Computed values

Within PBEsol+D3(BJ), InTe (space group P63/mmc) is found to have a min. optical phonon freq. at Γ (imag. as negative) of 16.18 cm⁻¹.
Zr10Al6O (space group P-31m) was studied in r²SCAN, where its density of electronic states g(E) within roughly 0.4 eV on either side of the Fermi level equals 0.802 states/eV per atom.
NbOBr3 (space group C2/m) was studied in rVV10 (remark: doubtful), where its orientationally averaged effective hole mass (harmonic average) equals 0.985 m₀.
Within GGA-PBE, ordered HgS0.5Se0.5 (space group P-4m2) (remark: without LO-TO splitting) is found to have a highest phonon wavenumber at q = 0 (without LO–TO splitting) of 209 cm⁻¹.
Within GGA-PBE, Cr2LaBO6 (space group R32) (remark: not the ground state) is found to have an orientationally averaged effective hole mass (harmonic average) of 2.707 m₀ and a largest atomic spin magnetic moment of 2.566 μ_B.
SnCrCu2S4 (space group I-42m) was studied in MACE-MPA-0 (machine-learned potential) (remark: doubtful: it relaxed to a cell whose proportions differ from the given one's by over 8%), where its C44 equals 12.46 GPa, its Poisson's ratio (Hill) equals 0.412, its isotropic aggregate V_P equals 4.203 km/s, its polycrystalline transverse sound velocity equals 1.628 km/s and its θ_D from elastic constants equals 200.7 K.
Sc2GaN3 (space group Immm) was studied in GGA-PBEsol, where its longest Ga–X distance (X = first-shell neighbor) equals 2.233 Å.
GaIn2Lu (space group P4/mmm) (+1.6% uniaxial strain along [100]) was studied in RPBE, where its volume equals 23.8 Å³/atom.
Within SevenNet-l3i5 (machine-learned potential), Ni3CoFe2B6 (space group Amm2) is found to have an E_f of -0.29 eV atom⁻¹.
CO2 (space group C2221) was studied in GGA-PBE, where its volume equals 8.1 Å³/atom. As measured, CO2 (Pa-3) has a volume of 14.82 Å³/atom (150 K, diffraction).
Within Tersoff (force field), ordered Ge0.25Si0.75 (space group R3m) (at 1 GPa) (remark: without LO-TO splitting) is found to have a highest phonon wavenumber at q = 0 (without LO–TO splitting) of 525 cm⁻¹. Experimentally, Ge0.25Si0.75 (diamond-type random alloy, Fd-3m) has a highest zone-centre phonon of 502 cm⁻¹ (film, 300 K, Raman scattering).
Within LDA, PbCdPF (space group P-6m2) (on the lattice of CdHgPF) is found to have a density of electronic states g(E) within roughly 0.2 eV on either side of the Fermi level of 0.388 states/eV per atom and an avg. Fermi velocity v_F of 7.575 10⁵ m/s.
2H-WTe2 (space group P63/mmc) was studied in GW (G₀W₀@PBE), where its calculated minimum vertical band gap equals 1.406 eV.
PtK2C2 (space group P-3m1) (+3% uniaxial strain along [11-20], other dimensions held) was studied in r²SCAN (remark: doubtful), where its orientationally averaged effective hole mass (harmonic average) equals 0.470 m₀.
Cd3SSe2 (space group I-4m2) was studied in GGA-PBEsol, where its min. optical phonon freq. at Γ (imag. as negative) equals 39.69 cm⁻¹.
Within rSCAN, hexagonal MoP (-1.2% biaxial strain in the (0001) plane) is found to have a density of electronic states g(E) within roughly 0.2 eV on either side of the Fermi level of 0.357 states/eV per atom, an avg. Fermi velocity v_F of 6.618 10⁵ m/s, an energy relative to the unstrained structure of 5.326 meV atom⁻¹ and an average in-plane stress (tensile positive) of -4.982 GPa.
AlHfC2 (space group R-3m) (+2% biaxial strain in the (0001) plane) was studied in optB88-vdW, where its calculated bandgap energy equals 0.00 eV.
In3Sc4N7 (space group C2/m) (+2% uniaxial strain along [010], other dimensions held) was studied in optB88-vdW, where its effective mass of electrons equals 0.91 m₀.
Within r2SCAN+rVV10, ordered Zr0.6Ti0.4N (space group C2/m) (+6.75% shear strain between [001] and [010]) is found to have a calculated bandgap energy of 0.00 eV.
anatase-type SnO2 (+2.4% biaxial strain in the (001) plane) was studied in GGA-PBEsol, where its relative change in the (001) interplanar spacing equals -2.469 %.
Within MACE-MPA-0 (machine-learned potential), In4PN3 (space group P-43m) is found to have a compression modulus of 108 GPa.
YRbOTe (space group Pmm2) (-0.75% biaxial strain in the (001) plane) was studied in GGA-PBEsol, where its longest Y–X distance (X = first-shell neighbor) equals 2.135 Å and its relative change in the (001) interplanar spacing equals 1.045 %.
ordered GeS0.25Se0.75 (space group Pm) (+1.2% biaxial strain in the (001) plane) was studied in rev-vdW-DF2, where its orientationally averaged effective hole mass (harmonic average) equals 0.538 m₀, its energy relative to the unstrained structure equals 1.728 meV atom⁻¹ and its average in-plane stress (tensile positive) equals 1.080 GPa.
Within MACE-MPA-0 (machine-learned potential), TiSi3C4 (space group P3m1) (remark: without LO-TO splitting) is found to have a highest phonon wavenumber at q = 0 (without LO–TO splitting) of 785 cm⁻¹.